DFT results

formula & space group & system & method & remark & result & observed \\
\hline
Ga3AlO6 & Cm, No. 8 & biaxially strained by -0.5% in the (100) plane & GFN1-xTB (tight binding) & - & energy relative to the unstrained cell 0.298 meV/atom; mean in-plane stress, positive in tension -0.865 GPa & - \\
CdO & Fm-3m & - & PBE & - & bulk modulus 127 GPa & bulk modulus 140 GPa \\
ScGa2AlN4 & Pm & -1% uniaxial strain along [010] & PBE & - & energy relative to the unstrained cell 0.949 meV/atom; uniaxial stress, positive in tension -2.430 GPa & - \\
Ca2BrI3 & P3m1 & on the lattice of Pb2BrI3 & HSE06@PBE & - & theoretical smallest direct gap 5.088 eV & - \\
YLuAl2O6 & P-3m1, No. 164 & biaxially strained by -0.8% in the (10-10) plane & HSE06@PBE & - & theoretical band gap 5.34 eV & - \\
Bi8Se9 & R-3m, No. 166 & - & PBEsol+D3(BJ) & doubtful: it includes the strain energy of another functional's geometry & energy of formation -0.31 eV/atom & formation enthalpy -500 kJ/mol (powder, 298 K, EMF of concentration cells) \\
KNaMg2As2 & P4mm & - & GW (G₀W₀@LDA) & - & theoretical smallest direct gap 1.530 eV & - \\
HfIr2 & Fd-3m, No. 227 & in the HfCo2 lattice & LDA & - & density of states at the Fermi level 0.635 states/eV per atom & - \\
lithium metatitanate (Li2TiO3) & Immm, No. 71 & - & rigid-ion Morse (force field) & - & energy relative to the C2/c order -25.48 meV/atom & - \\
In8SeSTe6 & Cmm2, No. 35 & - & PBE & - & longest distance from Te to its first shell of neighbours 2.862 Å & - \\
Co2VSi & Fm-3m & - & TPSS & - & density of states within about 0.2 eV of the Fermi level 0.711 states/eV per atom; mean Fermi velocity 2.243 10⁵ m/s; spin polarisation near the Fermi level 92.80 %; largest spin moment on one atom 1.088 μB & - \\
Ag5Pb2O6 & P-31m, No. 162 & [0001] axis strained uniaxially by -3.6% & vdW-DF-C09 & - & density of states within about 0.4 eV of the Fermi level 0.124 states/eV per atom; energy relative to the unstrained cell 7.174 meV/atom; uniaxial stress, positive in tension -3.976 GPa & - \\
TaNbO5 & Pm & -1% uniaxial strain along [100] & PBEsol & - & energy relative to the unstrained cell 1.105 meV/atom; uniaxial stress, positive in tension -2.401 GPa & - \\
InN & F-43m & -2% uniaxial strain along [111] & GFN1-xTB (tight binding) & - & energy relative to the unstrained cell 2.014 meV/atom; uniaxial stress, positive in tension -1.864 GPa & - \\
PtO2 & - & sheet, +0.8% biaxial strain in its plane & HSE06@PBE & - & theoretical band gap 3.18 eV & - \\
PtIn2 & I4/mcm & - & r2SCAN & - & density of states within about 0.2 eV of the Fermi level 0.365 states/eV per atom; shear modulus (Hill average) 36.87 GPa; Young's modulus (Hill average) 99.05 GPa; elastic constant C11 156.3 GPa; elastic constant C12 86.57 GPa; elastic constant C13 67.57 GPa & - \\
CrGaBr6 & - & atomically thin sheet & r2SCAN & - & largest spin moment on one atom 3.018 μB & - \\
WVS4 & - & atomically thin sheet & PBE & - & mean distance to the nearest neighbour 2.374 Å; height between the outermost atoms 3.051 Å; lattice constant a 3.188 Å; lattice constant b 5.534 Å; mean distance from the V site to its 6 nearest neighbours 2.367 Å & - \\
KBiO2 & R-3m & at 2.5 GPa & r2SCAN+D3(BJ) & - & volume 16.6 Å³/atom & KBiO2 (C2/c) at ambient pressure: volume 18.92 Å³/atom (diffraction) \\
Sn3Si7 & Imm2, No. 44 & - & SevenNet-0 (machine-learned potential) & without LO-TO splitting & top optical phonon 422 cm-1 & - \\
vanadium nitride (VN) & P6_3/mmc, No. 194 & - & PBE & - & volume 8.7 Å³/atom & VN (Fm-3m): volume 8.77 Å³/atom (diffraction) \\
TiCo2Al & P4/mmm, No. 123 & - & RPBE & - & volume 12.8 Å³/atom & - \\
Cu12As4S13 & I-43m, No. 217 & - & PBEsol & - & volume 17.5 Å³/atom & volume 18.24 Å³/atom (diffraction) \\
perovskite potassium iron(II) fluoride & - & - & LDA & - & net moment 0.80 μB/atom & - \\
BaSrZr2O6 & P4/mmm, No. 123 & [100]–[001] shear strain: +6.75% & PBEsol & - & energy relative to the unstrained cell 15.91 meV/atom; shear stress 5.297 GPa & - \\
Sr2CP2Cl2 & C2/m, No. 12 & - & LDA & - & hole mass (harmonic mean over directions) 0.722 m_e & - \\
TiVSe2Te2 & - & atomically thin sheet, under an in-plane biaxial strain of +1% & PBEsol & - & net moment 0.22 μB/atom & - \\
TaVO5 & I4mm, No. 107 & pressure: 16 GPa & PBEsol & - & theoretical band gap 0.43 eV & - \\
MnPtCo2 & P4mm, No. 99 & - & PBE & - & density 12.02 g/cm³; mean distance to the nearest neighbour 2.524 Å; lattice constant a 2.765 Å; lattice constant c 13.30 Å; mean distance from the Pt site to its 8 nearest neighbours 2.680 Å & - \\
magnesium sulfate (MgSO4) & Cmcm, No. 63 & -1.5% biaxial strain in (001), no Poisson relaxation & rev-vdW-DF2 & - & mean electron mass 0.49 m_e & - \\
BST50 (BaSrTi2O6) & R3m, No. 160 & -2.4% biaxial strain in (0001), no Poisson relaxation & PBE & doubtful & hole mass (harmonic mean over directions) 1.242 m_e & - \\
WMoO6 & Pmm2, No. 25 & - & PBE & doubtful: the gap is so narrow that the bands may be inverted & mean electron mass 0.23 m_e & - \\